Simulation summary

crystal  space group  method  remark  result  lab value
FeCo5Ga4  P4/mmm  r²SCAN  -  width of the hyperbolic energy window 0.00 eV; chroma √(a*² + b*²) 2; perceptual lightness L* 77; a* -2; CIE 1976 colour parameter b* 1; minimum plasma energy over polarizations 2.29 eV  -
AgTeO3  P2_1/m  r²SCAN  without LO-TO splitting  highest-frequency Γ mode without LO–TO splitting 769 cm^-1  -
monoclinic ZnP2  -  evGW0  -  calculated band gap E_g 1.66 eV  band gap 1.6 eV (beta, monoclinic, exciton optical spectroscopy)
Zn2SiO4-II  -  MPB, on r²SCAN with the gap of HSE06  -  minimum pitch between two waveguides at 1550 nm 3776 nm  -